Computed values

magnesium selenide [P6$_3$/mmc] / a calculation of effective masses (r²SCAN on HSE06's structure, without spin-orbit coupling) / r²SCAN mean hole effective mass m$_h$*: 0.46 m0 / DOS effective mass of electrons m$_{de}$: 0.39 m0 / effective electron mass m$_n$* in the direction of lowest mass: 0.32 m0 / m*$_e$ along the heaviest axis: 0.49 m0 / splitting between the lowest and next conduction bands at the conduction band minimum: 0.05 eV / hole DOS mass: 0.53 m0
Tl2Ca2O3 [R-3m] / a calculation of effective masses (r²SCAN on HSE06's structure, without spin-orbit coupling) / r²SCAN mean hole effective mass m$_h$*: 2.12 m0 / DOS effective mass of electrons m$_{de}$: 2.93 m0 / effective electron mass m$_n$* in the direction of lowest mass: 0.46 m0 / splitting between the lowest and next conduction bands at the conduction band minimum: 0.39 eV / hole DOS mass: 8.57 m0 / m$_h$* along the lightest direction: 1.73 m0
BaCa$_6$O$_7$ [Immm] / a calculation of effective masses (r²SCAN on HSE06's structure, without spin-orbit coupling) / r²SCAN mean hole effective mass m$_h$*: 0.78 m0 / DOS effective mass of electrons m$_{de}$: 1.44 m0 / effective electron mass m$_n$* in the direction of lowest mass: 0.41 m0 / m*$_e$ along the heaviest axis: 9.91 m0 / splitting between the lowest and next conduction bands at the conduction band minimum: 0.44 eV / hole DOS mass: 4.16 m0
lead zirconate titanate 50/50 [P4mm] / a calculation of effective masses (r²SCAN on HSE06's structure, without spin-orbit coupling) / r²SCAN mean hole effective mass m$_h$*: 0.60 m0 / DOS effective mass of electrons m$_{de}$: 2.16 m0 / effective electron mass m$_n$* in the direction of lowest mass: 0.67 m0 / splitting between the lowest and next conduction bands at the conduction band minimum: 1.56 eV / hole DOS mass: 1.06 m0 / m$_h$* along the lightest direction: 0.47 m0
Sr2BiNbO6 [Pc] / a calculation of effective masses (r²SCAN on HSE06's structure, without spin-orbit coupling) / r²SCAN mean hole effective mass m$_h$*: 1.14 m0 / DOS effective mass of electrons m$_{de}$: 1.38 m0 / effective electron mass m$_n$* in the direction of lowest mass: 0.81 m0 / m*$_e$ along the heaviest axis: 2.59 m0 / splitting between the lowest and next conduction bands at the conduction band minimum: 0.22 eV / hole DOS mass: 1.94 m0
KTaO3 [Pm-3m] / a calculation of effective masses (r²SCAN on HSE06's structure, without spin-orbit coupling) / r²SCAN mean hole effective mass m$_h$*: 2.01 m0 / DOS effective mass of electrons m$_{de}$: 1.77 m0 / effective electron mass m$_n$* in the direction of lowest mass: 0.46 m0 / m*$_e$ along the heaviest axis: 0.46 m0 / splitting between the lowest and next conduction bands at the conduction band minimum: 0.00 eV / hole DOS mass: 7.60 m0; vs experimental value: electron mass 0.8 m_e (perovskite, density-of-states, Seebeck coefficient)
beta-tellurium(IV) oxide [Pbca] / a calculation of effective masses (r²SCAN on HSE06's structure, without spin-orbit coupling) / r²SCAN mean hole effective mass m$_h$*: 1.29 m0 / DOS effective mass of electrons m$_{de}$: 0.65 m0 / effective electron mass m$_n$* in the direction of lowest mass: 0.35 m0 / m*$_e$ along the heaviest axis: 1.04 m0 / splitting between the lowest and next conduction bands at the conduction band minimum: 0.57 eV / hole DOS mass: 1.33 m0
defect chalcopyrite cadmium gallium sulfide [I-4] / a calculation of effective masses (r²SCAN on HSE06's structure, without spin-orbit coupling) / r²SCAN mean hole effective mass m$_h$*: 1.35 m0 / DOS effective mass of electrons m$_{de}$: 0.24 m0 / effective electron mass m$_n$* in the direction of lowest mass: 0.23 m0 / m*$_e$ along the heaviest axis: 0.28 m0 / splitting between the lowest and next conduction bands at the conduction band minimum: 1.26 eV / hole DOS mass: 3.90 m0; vs experimental value: hole mass 0.59 m_e (single crystal, 10 K, analysis of measured exciton spectra), electron mass 0.19 m_e (single crystal, in the basal plane, 10 K, analysis of measured exciton spectra)
cadmium germanium nitride [I-42d] / a calculation of effective masses (r²SCAN on HSE06's structure, without spin-orbit coupling) / r²SCAN mean hole effective mass m$_h$*: 1.27 m0 / DOS effective mass of electrons m$_{de}$: 0.15 m0 / effective electron mass m$_n$* in the direction of lowest mass: 0.14 m0 / m*$_e$ along the heaviest axis: 0.16 m0 / splitting between the lowest and next conduction bands at the conduction band minimum: 2.46 eV / hole DOS mass: 2.59 m0
Mg$_4$P$_2$Te [R-3m] / a calculation of effective masses (r²SCAN on HSE06's structure, without spin-orbit coupling) / r²SCAN mean hole effective mass m$_h$*: 0.56 m0 / DOS effective mass of electrons m$_{de}$: 0.70 m0 / effective electron mass m$_n$* in the direction of lowest mass: 0.29 m0 / m*$_e$ along the heaviest axis: 0.31 m0 / splitting between the lowest and next conduction bands at the conduction band minimum: 0.86 eV / hole DOS mass: 1.03 m0
chalcopyrite silver aluminum diselenide [I-42d] / a calculation of effective masses (r²SCAN on HSE06's structure, without spin-orbit coupling) / r²SCAN mean hole effective mass m$_h$*: 1.34 m0 / DOS effective mass of electrons m$_{de}$: 0.17 m0 / effective electron mass m$_n$* in the direction of lowest mass: 0.17 m0 / m*$_e$ along the heaviest axis: 0.18 m0 / splitting between the lowest and next conduction bands at the conduction band minimum: 1.15 eV / hole DOS mass: 1.89 m0
Al2CTe [I-42d] / a calculation of effective masses (r²SCAN on HSE06's structure, without spin-orbit coupling) / r²SCAN mean hole effective mass m$_h$*: 0.77 m0 / DOS effective mass of electrons m$_{de}$: 0.32 m0 / effective electron mass m$_n$* in the direction of lowest mass: 0.25 m0 / m*$_e$ along the heaviest axis: 0.54 m0 / splitting between the lowest and next conduction bands at the conduction band minimum: 1.05 eV / hole DOS mass: 2.24 m0
Sr2BiSbO6 [R-3] / a calculation of effective masses (r²SCAN on HSE06's structure, without spin-orbit coupling) / r²SCAN mean hole effective mass m$_h$*: 1.17 m0 / DOS effective mass of electrons m$_{de}$: 1.00 m0 / effective electron mass m$_n$* in the direction of lowest mass: 0.49 m0 / m*$_e$ along the heaviest axis: 0.49 m0 / splitting between the lowest and next conduction bands at the conduction band minimum: 1.79 eV / hole DOS mass: 3.77 m0
PIN [Imm2] / a calculation of effective masses (r²SCAN on HSE06's structure, without spin-orbit coupling) / r²SCAN mean hole effective mass m$_h$*: 0.83 m0 / DOS effective mass of electrons m$_{de}$: 0.67 m0 / effective electron mass m$_n$* in the direction of lowest mass: 0.34 m0 / m*$_e$ along the heaviest axis: 0.59 m0 / splitting between the lowest and next conduction bands at the conduction band minimum: 0.70 eV / hole DOS mass: 0.89 m0
wolframite indium orthotantalate [P2/c] / a calculation of effective masses (r²SCAN on HSE06's structure, without spin-orbit coupling) / r²SCAN mean hole effective mass m$_h$*: 2.91 m0 / DOS effective mass of electrons m$_{de}$: 1.90 m0 / effective electron mass m$_n$* in the direction of lowest mass: 0.73 m0 / m*$_e$ along the heaviest axis: 2.20 m0 / splitting between the lowest and next conduction bands at the conduction band minimum: 0.54 eV / hole DOS mass: 4.31 m0
TlAsO$_3$ [Pma2] / a calculation of effective masses (r²SCAN on HSE06's structure, without spin-orbit coupling) / r²SCAN mean hole effective mass m$_h$*: 4.16 m0 / DOS effective mass of electrons m$_{de}$: 0.48 m0 / effective electron mass m$_n$* in the direction of lowest mass: 0.43 m0 / m*$_e$ along the heaviest axis: 0.56 m0 / splitting between the lowest and next conduction bands at the conduction band minimum: 1.57 eV / hole DOS mass: 8.55 m0
KCuO [Cmcm] / a calculation of effective masses (r²SCAN on HSE06's structure, without spin-orbit coupling) / r²SCAN mean hole effective mass m$_h$*: 1.02 m0 / DOS effective mass of electrons m$_{de}$: 2.79 m0 / effective electron mass m$_n$* in the direction of lowest mass: 0.91 m0 / m*$_e$ along the heaviest axis: 2.90 m0 / splitting between the lowest and next conduction bands at the conduction band minimum: 1.09 eV / hole DOS mass: 9.64 m0
SrCaSe$_2$S$_2$ [F222] / a calculation of effective masses (r²SCAN on HSE06+D3's structure, without spin-orbit coupling) / r²SCAN mean hole effective mass m$_h$*: 0.47 m0 / DOS effective mass of electrons m$_{de}$: 1.26 m0 / effective electron mass m$_n$* in the direction of lowest mass: 0.18 m0 / m*$_e$ along the heaviest axis: 1.92 m0 / splitting between the lowest and next conduction bands at the conduction band minimum: 0.95 eV / hole DOS mass: 0.59 m0
beta-gallium monosulfide / a calculation of effective masses (r²SCAN on HSE06's structure, without spin-orbit coupling) / r²SCAN mean hole effective mass m$_h$*: 1.09 m0 / DOS effective mass of electrons m$_{de}$: 2.14 m0 / effective electron mass m$_n$* in the direction of lowest mass: 0.51 m0 / m*$_e$ along the heaviest axis: 1.38 m0 / splitting between the lowest and next conduction bands at the conduction band minimum: 0.18 eV / hole DOS mass: 3.87 m0